First-principles data

Formula	Space group	Case	Method	Remark	Result	experiment
MgO4Te	P2/c	-	r2SCAN	-	K0 141 GPa	-
NdAgTe2	P-421m	-	r²SCANh	-	high-frequency dielectric constant ε∞ 8.88; lowest zone-center optical phonon frequency 39 cm^-1; highest zone-centre vibrational frequency including the LO shift 175 cm^-1	-
CoGeZr	Pnma	-	r2SCAN	-	resistivity × mean free path (ρλ) 21.7 10⁻¹⁶ Ω m²; product of bulk resistivity and mean free path along the most favourable axis 18.9 10⁻¹⁶ Ω m²; worst-axis ρλ product 26.3 10⁻¹⁶ Ω m²; charge-current spin polarization Pj (majority spin positive) 0.00 %	-
AcAgSe2	P2_1/c	-	r2SCAN	-	atomic volume 27 Å³/atom	-
As2CaCu4	R-3m	-	r²SCAN+rVV10	-	K0 94 GPa	-
Cu2SnTe2Se	Imm2	-	r²SCAN+rVV10	-	K0 58 GPa	-
Ba2Zn3As2O2	I4/mmm	(105) surface	r2SCAN	-	surface energy per unit area 0.6 J m-2	-
Sc6Mg2N	Fm-3m	-	PBEsol	-	formation enthalpy -0.5 eV per atom	-
Li5MgIn2	R-3m	-	r2SCAN	-	smallest unscreened plasma frequency for any polarisation direction 6.23 eV; maximum plasma frequency over all directions 6.57 eV; a-axis plasma frequency 6.57 eV; b-axis plasma frequency 6.57 eV; ωp (E ∥ c) 6.23 eV; square root of the Fermi-surface average of v_F² 9.69 10⁵ m/s	-
ZnTiF6	R-3	-	r2SCAN	-	ρ 3.65 g/cm3; formation energy with respect to competing phases -49 meV atom⁻¹; energy of cohesion 4.71 eV per atom	-
YSc(BO3)2	R-3	-	r2SCAN	-	calculated Kane energy EP of the lowest direct interband transition 0.19 eV	-
CaF2	Pnma	(010) facet	r2SCAN	-	surface energy per unit area 0.7 J m-2	CaF2 (Fm-3m): surface energy 0.45 J/m² (298 K)
La2Ni3Si4Zn	P-4m2	-	r²SCAN, for the best-conducting or the mean polarisation	above a zero of ε1 at 1.43 eV that is too damped to count	energy of the lowest-lying plasmon mode for the most conducting or the mean polarization 15.30 eV	-
Fe11VY	Imm2	-	r2SCAN	-	shear modulus G 79 GPa; E-modulus 199 GPa	-
B4CoFe3	Pm	-	r2SCAN	-	formation enthalpy -0.2 eV per atom	-
Au2TiAl	Fm-3m	-	r2SCAN	-	ρ 11.81 g/cm3; formation energy with respect to competing phases 41 meV atom⁻¹; energy of cohesion 4.24 eV per atom; D(EF) 0.45 per eV per atom	-
Ca3PbS4	Pmmm	gap: HSE06, wavelength: 589, thickness: 500	r²SCAN with independent particles and HSE06's gap	-	polarization anisotropy of the absorption onset 0.51 eV; absorption coefficient at 589 nm 0.00 per μm; photovoltaic efficiency limit for an absorber thickness of 500 nm 5.9 %; high-frequency dielectric constant ε∞ in the independent-particle approximation 6.14; constringence 7.1	-
CaO2	I4/mmm	-	r²SCAN+rVV10	-	atomic volume 12 Å³/atom	-
In2SSe2	I4_1md	-	r²SCAN+rVV10	-	K0 20 GPa	-
NiSbY	F-43m	temperature: 300	r2SCAN	-	lattice thermal conductivity κL in the c direction at 300 K from the phonon BTE with the r2SCAN functional 9.10 W/mK	thermal conductivity 2.3 W/(m K) (300 K, lattice part)
Ni5SnZn2	I4/mmm	-	the Boltzmann equation for a metal (r²SCAN, scaled by Ziman's formula, with PBEsol's spin-orbit correction)	-	Ziman resistivity ρe-ph at T = 77 K (r²SCAN plus SOC correction, if any) 1.52 micro-ohm cm	-
Na4O3Zn	Cc	-	r²SCAN+U	-	magnetic moment 0.0 μ_B/atom	-
ordered TiGa1.5Al0.5	Cmmm	-	linear response in r²SCAN	-	electron-phonon interaction constant λ 0.23	-
Bi2Sc3Te	I4/mmm	(001) facet	r2SCAN	-	work function 3.8 eV	-